Formula & Symmetry & System & Theory & Remark & Result & experiment \\
\hline
Bi$_2$Fe$_4$O$_9$ & Pbam, no. 55 & - & B3LYP & - & energy of formation -1.62 eV per atom & - \\
half-Heusler MnNiSb & F$\bar{4}$3m, no. 216 & - & PBE+D3 & - & energy of formation -0.19 eV per atom & - \\
NiPS$_3$ & C2/m, no. 12 & - & PBE+D3 & D3 may have made this false & spin moment of Ni 1.10 μB & ordered moment 1.05 μB (monoclinic layered honeycomb, for Ni, quoted from earlier experiment) \\
alpha-Fe2O3 & R-3c & - & r²SCAN+D4 & - & volume 9.9 Å³ per atom & volume 10.06 Å³/atom (diffraction) \\
LiAlSi$_2$O$_6$ & C2/c, no. 15 & - & BLYP & - & volume 10.3 Å³ per atom & volume 9.71 Å³/atom (54 K, diffraction) \\
α-Sm & R-3m & - & vdW-DF3-opt2 & - & longitudinal speed of sound 3.04 km/s; transverse speed of sound 1.75 km/s; Debye temperature 181 K & longitudinal speed of sound 2.875 km/s (293 K), transverse speed of sound 1.618 km/s (293 K), Debye temperature 147 K (calorimetric) \\
CdCl2 & R-3m & on the r2SCAN+rVV10 structure & evGW0 & - & computed band gap 6.22 eV & band gap 6.4 eV (single crystal, near-normal-incidence reflectance) \\
Ag8SnSe6 & Pmn21 & on the r2SCAN structure & r²SCANh & it relaxed far from the starting structure & computed band gap 0.89 eV & band gap 0.8 eV (powder, optical absorption) \\